Computed values

hexagonal Ag3Sn (#194), +1.6% (10-10) biaxial strain; PET-OMat-S (machine-learned potential); V/N: 19.7 Å³/atom [experiment: unstrained Ag3Sn (Pmmn): volume = 18.49 Å³/atom (diffraction)]
monoclinic ZnGa2SeTe3 (#5); PET-OMAD-S (machine-learned potential); transverse wave speed c_T in a polycrystalline solid: 1.968 km/s; Debye characteristic temperature from elastic data: 213.7 K
tetragonal LaMnGe (#129), uniaxially strained by -1% along [001]; DFT-LDA; density of states within about 0.2 eV of the Fermi energy: 1.115 states/eV per atom; spin polarization P close to the Fermi level: -48.09 %; largest local magnetic moment (spin contribution): 1.458 μB; magnetocrystalline anisotropy energy E_MCA (positive favors an easy axis): 0.181 meV/atom; MCA energy density (+ easy axis, − easy plane): 1.481 MJ/m³; orbital magnetic moment μ_L of the most magnetic species: 0.021 μB [experiment: unstrained LaMnGe (P4/nmm): ordered moment = 2.41 μB (for Mn, 280 K, neutron powder diffraction)]
orthorhombic Cs3AuGe4 (#59), +2.4% (001) biaxial strain; r2SCAN meta-GGA; electron band mass: 0.70 m_e
rhombohedral TaMoSi2 (#166); PET-MAD-S 1.6 (machine-learned potential); lowest optical phonon frequency at Γ (imaginary shown as negative): 70.67 cm⁻¹
hexagonal ZnTe (#194), relaxed from the NiAs structure type; r2SCAN meta-GGA; density of states within about 0.2 eV of the Fermi energy: 0.274 states/eV per atom; average Fermi velocity: 4.876 10⁵ m/s; ΔE relative to P63/mmc: 133.8 meV/atom
tetragonal SrMg6As2 (#123), 3 GPa; r2SCAN meta-GGA (remark: doubtful); density of states within about 0.2 eV of the Fermi energy: 0.364 states/eV per atom
tetragonal CuTlS2 (#115); GGA-PBEsol; Hill-averaged shear modulus G_H: 22.06 GPa; Hill-averaged Young's modulus: 59.63 GPa; C11: 105.2 GPa; C12: 38.04 GPa; C13: 58.16 GPa; C33: 83.78 GPa
monoclinic SrCaIrGaO6 (#8), uniaxially strained by -2% along [001]; GGA-PBEsol; largest local magnetic moment (spin contribution): 0.879 μB; total energy per atom referenced to zero strain: 3.114 meV/atom; σ (uniaxial, tension positive): -4.138 GPa
monoclinic La2CoSiGe (#8), uniaxially strained by -1.6% along [100]; GGA-PBEsol; V/N: 21.7 Å³/atom
orthorhombic TaNbRu4Co2 (#25); RPA@r²SCAN; ΔH_f: -0.14 eV atom⁻¹
hexagonal V3GeN2 (#194); r2SCAN meta-GGA (remark: doubtful: a missing or small moment may come from starting with too little spin, or none); V/N: 10.6 Å³/atom
orthorhombic AgCNSe (#58), +1.2% (010) biaxial strain; r2SCAN meta-GGA; electron band mass: 0.49 m_e
tetragonal HfSi5N8 (#82), +1% (001) biaxial strain; evGW0@r²SCAN; theoretical bandgap: 5.03 eV
tetragonal Y3CuO (#127); WC; theoretical bandgap: 0.00 eV
Sc5Ge3 (P63/mcm); GGA-PBEsol; V/N: 19.6 Å³/atom
rhombohedral TlUF6 (#148); r2SCAN meta-GGA (remark: doubtful); lowest optical phonon frequency at Γ (imaginary shown as negative): 43.35 cm⁻¹
monoclinic Zr4NiSi4 (#12); PET-OMat-S (machine-learned potential); ΔH_f: -0.93 eV atom⁻¹
cubic Sc6In2N (#225); HSE12; theoretical bandgap: 0.00 eV
trigonal Ti5Mo4 (#164); GGA-PBEsol; density of states within about 0.2 eV of the Fermi energy: 1.221 states/eV per atom
CO2-III (Cmce), -1.2% uniaxial strain along [100]; HSE06+BSE; ground-state direct-exciton binding energy: 4.894 eV; index of refraction n at a wavelength of 589 nm accounting for electron-hole attraction: 1.505 [experiment: unstrained CO2 (solid, Pa-3): refractive index = 1.41 (at 589 nm)]
rhombohedral MgPb3S3Se (#160), +3% (0001) biaxial strain; GGA-PBEsol; V/N: 25.0 Å³/atom
HfSb (P63/mmc); GGA-PBEsol; density of states within about 0.2 eV of the Fermi energy: 0.342 states/eV per atom
monoclinic TaTiNbMo3 (#11); GGA-PBEsol; V/N: 16.1 Å³/atom
hexagonal CuBiO2 (#194); GGA-PBEsol; theoretical smallest direct gap: 1.228 eV
orthorhombic ZnSnN2 (#33), fixed ZnGeN2 cell; HSE06@PBE; theoretical bandgap: 1.94 eV
wurtzite BP (P63mc), +2.25% shear strain between [1-100] and [11-20]; mBEEF; hole eff. mass (directional harmonic avg.): 0.356 m_e; total energy per atom referenced to zero strain: 3.469 meV/atom; stress in shear: 4.296 GPa
monoclinic BaAgNiAl5 (#15); GGA-PBEsol; V/N: 19.1 Å³/atom
trigonal SnHfS3Te (#156); rev-vdW-DF2; density of states within about 0.2 eV of the Fermi energy: 0.307 states/eV per atom
trigonal Sr2AgHgBi2 (#156), +0.75% (0001) biaxial strain; r2SCAN meta-GGA; perpendicular strain ε_⊥ along the (0001) normal: -0.782 %
C18H10F2N2O4 (P-1), at 3 GPa; vdW-DF3-opt1; density of states within about 0.4 eV of the Fermi energy: 0.076 states/eV per atom
cubic MgCo2 (#227); EAM (force field); Hill-averaged shear modulus G_H: 50.28 GPa; Hill-averaged Young's modulus: 133.6 GPa; C11: 193.2 GPa; C12: 98.73 GPa; C44: 52.40 GPa; ν_H: 0.329